Computed values

CsCaPt5Sb2 (space group P4/mmm, No. 123), (001)-oriented surface / r2SCAN+rVV10 / surface energy 0.41 J/m²
ZnGeWO6 (space group P312, No. 149) / r2SCAN+rVV10 / formation energy -1.98 eV per atom
Ca2BiF (space group P2_1/c, No. 14) / r2SCAN+rVV10 / calculated band gap 1.47 eV
Ge(CH3)2(NHCH3)2 (T = 330 °C) / B3LYP-D3(BJ) / saddle energy on oxide -0.03 eV / reaction energy on oxide -0.59 eV
Ga2MoO6 (space group P-31m, No. 162) / r2SCAN+rVV10 / net magnetic moment 0.00 μB per atom
InP: InP with 1 P, 1 Si, 1 Zn and 1 H added, and 2 In removed, structure b5159a / PBEsol / energy from the start -2.99 eV
sodium lanthanum disulfide (space group C2, No. 5) / r²SCAN / formation energy -2.13 eV per atom
K3LuI6 (space group R3, No. 146) / r2SCAN+rVV10 / calculated band gap 4.24 eV
TlAlO2 (space group Ima2, No. 46) / HSE / formation energy -2.16 eV per atom
silver monoiodide (space group F-43m, No. 216) / r²SCAN / formation energy -0.31 eV per atom [observed: formation enthalpy -14.91 kcal/mol (zinc blende (γ))]
CoCuGa (space group P2/m) / r²SCAN / formation energy -0.09 eV per atom
H-form Si-substituted ATS-type AlPO4 / r2SCAN-D4 / binding of NH3 114 kJ/mol / binding of H2O 58.8 kJ/mol / binding of PH3 31.3 kJ/mol
HfV2 (space group I4_1/amd, No. 141), compare: elements / LDA / volume in LDA 15.12 Å³ per atom / formation energy in LDA 0.028 eV per atom / largest moment on an atom in LDA 0.00 μB [observed: HfV2 (Fd-3m): volume 16.54 Å³/atom (diffraction)]
MgO: MgO with 2 B and 1 C added, and 1 Mg removed, in charge state −2, structure d4982d / PBEsol / energy from the start -2.06 eV
Bi2O2Te (space group I4/mmm) / HSE / calculated band gap 0.35 eV
CaBi2O6 (space group P-31m, No. 162) / HSE / calculated band gap 2.66 eV